{"compound": "Sn₂S₃", "space_group": "P2₁/m", "experiment": "Sn2S3 (Pnma): band gap = 1.1 eV (single crystal, XPS and inverse photoemission)", "method": "HSE", "calculated band gap Eg [eV]": 1.0}
{"compound": "CuAgCdGeTe₄", "space_group": "C2", "method": "HSE", "calculated band gap Eg [eV]": 0.6}
{"compound": "W₂CoPt", "space_group": "I4/mmm", "system": "(100) surface plane, film thickness 7.5 Å", "method": "r²SCAN", "calculated band gap Eg [eV]": 0.0}
{"compound": "1T-PdS₂", "experiment": "PdS2 (Pbca): band gap = 0.7 eV", "method": "HSE06+D3(BJ)", "calculated band gap Eg [eV]": 0.0}